Computed values

Al$_{2}$C$_{2}$Ta [Immm, No. 71]
functional: r²SCAN
maximum first-shell bond length around tantalum: 2.183 Å

Co$_{2}$MoNiO$_{6}$ [R3, No. 146]
functional: SevenNet-0 (machine-learned potential)
V/N: 10.8 Å³/atom

Sc3VCo4 [P4/mmm]
functional: SevenNet-0 (machine-learned potential)
V/N: 14.3 Å³/atom

chalcopyrite magnesium silicon arsenide, -4.5% isotropic strain within the (100) plane
functional: r²SCAN
strong-absorption onset (α = 10 μm⁻¹): 2.589 eV
589 nm reflectivity: 30.98 %
index of refraction at 589 nm: 3.510
absorption index k at 589 nm: 0.013
index of refraction at 193 nm: 1.677
absorption index k at 193 nm: 2.474

hexagonal molybdenum phosphide, -2% isotropic strain within the (11$\bar{2}$0) plane
functional: GGA-PBEsol
V/N: 13.8 Å³/atom
experimental value: unstrained MoP (P-6m2): volume 14.35 Å³/atom (diffraction)

wurtzite indium nitride [P6$_{3}$mc, No. 186], sheared by +1.12% between the [1$\bar{1}$00] and [11$\bar{2}$0] axes
functional: B3LYP
calculated E$_{g}$ (direct): 0.928 eV
E(ε) − E(0): 0.464 meV/atom
shearing stress (τ): 0.782 GPa
experimental value: unstrained InN (P63mc): band gap 0.7 eV (approximate)

Au$_{2}$Ga$_{2}$Pd$_{3}$ [C2/m, No. 12]
functional: HISS
V/N: 16.0 Å³/atom

Ru3Rh2Co2 [C2/m]
functional: GGA-PBEsol
a-axis lattice constant: 11.35 Å
b-axis lattice constant: 2.629 Å
lattice parameter c: 6.356 Å
density ρ: 11.81 g/cm3
⟨d$_{NN}$⟩: 2.535 Å
angle between the a and c axes of the conventional cell: 111.6 deg

S$_{2}$SeTeZn$_{4}$ [Ama2, No. 40]
functional: HSE
calculated bandgap: 1.66 eV

Pd2CuSn4 [R-3m], +1% biaxial strain in the (11-20) plane
functional: GAM
calculated bandgap: 0.00 eV

GeTaTi [I4/mmm, No. 139]
functional: PBEsol+DMFT
largest long-lived d-shell local moment in the paramagnetic state: 0.117 Bohr magnetons
instantaneous d-shell moment (maximum over sites): 1.627 Bohr magnetons
mass enhancement factor: 1.111

S$_{3}$SeW$_{2}$ [R3m, No. 160], -2.4% isotropic strain within the (0001) plane
functional: PET-MAD-S 1.6+D3(BJ) (machine-learned potential)
E(ε) − E(0): 20.27 meV/atom
⟨σ$_{∥}$⟩ (tension positive): -7.436 GPa

Ge$_{7}$Si$_{2}$Sn$_{7}$ [P3m1, No. 156], -1% isotropic strain within the (10$\bar{1}$0) plane
functional: GGA-PBEsol
E(ε) − E(0): 2.279 meV/atom
⟨σ$_{∥}$⟩ (tension positive): -1.240 GPa

Co$_{3}$Sc$_{4}$ [R$\bar{3}$m, No. 166]
functional: GGA-PBEsol
K$_{0}$: 103 GPa

AlN$_{2}$Sc [Cm, No. 8]
functional: GGA-PBEsol
reciprocal of the direction-averaged inverse hole effective mass: 0.324 m₀

carbon disulfide [P4$_{2}$/mnm, No. 136], +0.75% isotropic strain within the (001) plane
functional: PET-OMAD-S+D3(BJ) (machine-learned potential)
remark: doubtful: it relaxed to a cell whose proportions differ from the given one's by over 8%
wavenumber of the lowest-lying optical phonon at the Brillouin zone centre (negative if imaginary): 42.99 1/cm

HfSe$_{4}$W [P$\bar{3}$m1, No. 164]
functional: HISS
calculated bandgap: 0.00 eV

Nb7Ru [Im-3m]
functional: LDA
density of states within about 0.2 eV of the Fermi energy: 0.984 states/eV per atom

AsCuLiRb [P2$_{1}$/m, No. 11], +2% isotropic strain within the (001) plane
functional: GGA-PBEsol
CBM effective mass: 0.29 m₀

C$_{2}$Nb$_{3}$P$_{2}$Sc [P3m1, No. 156], +1% axial strain along [1$\bar{1}$00] at fixed cross-section
functional: PBEsol+DMFT
largest long-lived d-shell local moment in the paramagnetic state: 0.031 Bohr magnetons
instantaneous d-shell moment (maximum over sites): 1.685 Bohr magnetons
mass enhancement factor: 1.065

F$_{6}$HgRb$_{2}$ [Fm$\bar{3}$m, No. 225], +1.6% uniaxial strain parallel to [001]
functional: r²SCAN
remark: doubtful: the average over energy may be far from the value at the Fermi level itself, and can even change the other way
density of states within about 0.2 eV of the Fermi energy: 0.952 states/eV per atom

As$_{2}$Ga$_{2}$PSb [Imm2, No. 44], fixed Ga$_{2}$AlPAs$_{2}$ cell
functional: rSCAN
density of states within about 0.2 eV of the Fermi energy: 0.358 states/eV per atom

Ca2Zn2GeSn [P-6m2]
functional: HSE
wavenumber of the lowest-lying optical phonon at the Brillouin zone centre (negative if imaginary): 13.35 1/cm

PtRh$_{2}$Zr$_{3}$ [P4/mmm, No. 123]
functional: WC
remark: doubtful
density of states within about 0.2 eV of the Fermi energy: 1.045 states/eV per atom

LaMn2Si2N [Cmmm], +1% uniaxial strain along [100]
functional: r²SCAN
density of states within about 0.4 eV of the Fermi energy: 0.445 states/eV per atom
max. atomic spin moment m$_{s}$: 2.690 Bohr magnetons

vanadium diselenide [P$\bar{3}$m1, No. 164], ↑↓↑↓ spin stacking of (10$\bar{1}$0) planes
functional: vdW-DF-C09
calculated bandgap: 0.00 eV

Ti4CrCu3 [P4/mmm]
functional: PET-OMat-S (machine-learned potential)
wavenumber of the lowest-lying optical phonon at the Brillouin zone centre (negative if imaginary): 65.91 1/cm

WMoO6, sheet
functional: r²SCAN
reciprocal of the direction-averaged inverse hole effective mass: 1.169 m₀

O$_{8}$Pb$_{2}$Zr$_{3}$ [C2/m, No. 12]
functional: r²SCAN
reciprocal of the direction-averaged inverse hole effective mass: 0.803 m₀

Bi4Sc4Se8TeS3 [Pm]
functional: LDA
calculated E$_{g}$ (direct): 0.871 eV

Ga$_{5}$PdRu$_{4}$ [P4/mmm, No. 123]
functional: PET-MAD-S 1.6 (machine-learned potential)
elastic modulus C$_{44}$: 76.64 GPa
Poisson's ratio (Voigt–Reuss–Hill average): 0.310
longitudinal wave speed c$_{L}$ in a polycrystal: 5.171 km s⁻¹
transverse wave speed c$_{T}$ in a polycrystalline solid: 2.713 km s⁻¹
elastic-constant Debye temperature T$_{D}$: 378.1 K

CaIn$_{2}$Rh [Cmcm, No. 63]
functional: vdW-DF
calculated bandgap: 0.00 eV